Computed values

Crystal  Symmetry  Case  Functional  Remark  Result
Bi4GeTe6S  P-3m1  -  DFT-HSE06  without spin-orbit coupling  theoretical bandgap 0.8 eV
GdRhTe  P63mc  -  DFT-r2SCAN  -  K0 97 GPa
CdVO3Cl  Pnma  -  r²SCAN+rVV10  -  DOS effective mass of electrons mde 15.27 m_0; hole DOS mass 11.75 m_0; minimum CB to CB+1 separation ΔE_min around the CBM 0.00 eV; lightest principal electron mass 3.94 m_0; magnitude of the exchange splitting of the conduction band edge 0.00 eV; CB to CB+1 separation ΔE at the CBM k-point 0.00 eV
Y5Ir2Te2  Cmce  -  r²SCAN+rVV10  -  E_f -1.2 eV per atom
AgGaP2S6  C2  -  r²SCAN+D4  -  theoretical bandgap 1.3 eV
AgHg2InSe4  I-42m  -  DFT-r2SCAN  -  average volume per atom 29 A^3/atom
ZnHfN2  P3m1  -  r²SCAN+rVV10  -  E_f -1.2 eV per atom
Hf4ON  P21/c  -  DFT-r2SCAN  -  K0 187 GPa
Zr2CuGa3  Cm  (31-2) surface  r²SCAN+rVV10  -  γ_surf 1.9 J/m^2
SrCaBe4N4  P-3m1  ion: Mn2+, site: Sr  a hybrid's calculation of manganese's light (HSE06 ΔSCF on r²SCAN+U's structure, scaled to measurement)  relaxed in a mixed state, so perhaps too high  Mn²⁺ emission energy 1.508 eV
HfVO4  P2/c  -  DFT-HSE06  the magnetic order is undecided  net magnetization 0.0 Bohr magnetons per atom
MnNiAs  Pnma  (101) surface  DFT-r2SCAN  -  γ_surf 1.0 J/m^2
Cd3ZnSe4  P-43m  -  r²SCAN, without spin-orbit coupling, over all directions  -  me* 0.11 m_0
TiWB  Cmcm  -  DFT-r2SCAN  -  shear elastic modulus 142 GPa; Young's modulus 358 GPa
lanthanum monogermanide  Pnma  -  DFT-r2SCAN  -  mean formation energy of a set of vacancies 1.61 eV
NiSnP  Pbca  -  DFT-r2SCAN  -  average volume per atom 17 A^3/atom
pyroxene-type BiGaO3  -  -  DFT-r2SCAN  -  average volume per atom 14 A^3/atom
K2MgWO2(AsO4)2  P1  -  DFT-r2SCAN  -  net magnetization 0.0 Bohr magnetons per atom
Rh3Se8  R-3  (11-20) surface  r²SCAN+rVV10  -  WF 5.3 eV
Ta4ZnB  P4/mcc  (112) surface  DFT-PBEsol  -  γ_surf 3.0 J/m^2
NbBe16Sn7Ge8As32  P-4  -  DFT-r2SCAN  -  theoretical bandgap 0.5 eV
Ag4AlF7  C2/m  -  r²SCAN+rVV10  -  D_calc 6.24 g/cc; signed distance to the hull of all other phases (positive above) 49 meV atom⁻¹; cohesive energy 3.94 eV per atom
Y16Zn7CrS32  P-43m  -  r²SCANh  the magnetic order is undecided  net magnetization 0.1 Bohr magnetons per atom
Ir3Al  Imm2  -  DFT-r2SCAN  -  lowest antisite pair formation energy 0.57 eV
SrCaZn2As3  C2/m  (10-1) surface  DFT-r2SCAN  -  γ_surf 0.6 J/m^2
yttrium oxytelluride  I4/mmm  -  r²SCAN+rVV10  -  elongation of the Wulff shape 1; degree of flatness of the equilibrium particle shape 1.39; fraction of the Wulff shape covered by the predominant {hkl} family 44 %; mean surface energy of the equilibrium morphology 1.025 J/m^2; formation energy at a particle size of 5 nm -3.146 eV per atom; sphericity Ψ of the equilibrium particle shape 0.92
YAgS2  R3m  -  HSE06+D3  -  theoretical bandgap 2.5 eV
Ti2AlB6  P6/mmm  interstitial H  DFT-r2SCAN  -  H binding energy (one added atom) -1.33 eV; volume occupied by a single inserted H atom 2.2 Å3; net cell magnetic moment change ΔM for one added H atom 0.00 μ_B
Cr2B  Fddd  (012) surface  DFT-r2SCAN  -  γ_surf 3.3 J/m^2
Rh2CrSn  I4/mmm  -  DFT-r2SCAN  -  K0 188 GPa
Mg4Ti5SnO16  Cm  (010) surface  DFT-r2SCAN  -  γ_surf 1.4 J/m^2
BaAu2Bi2  P21/m  (100) surface  r²SCAN+rVV10  -  WF 3.9 eV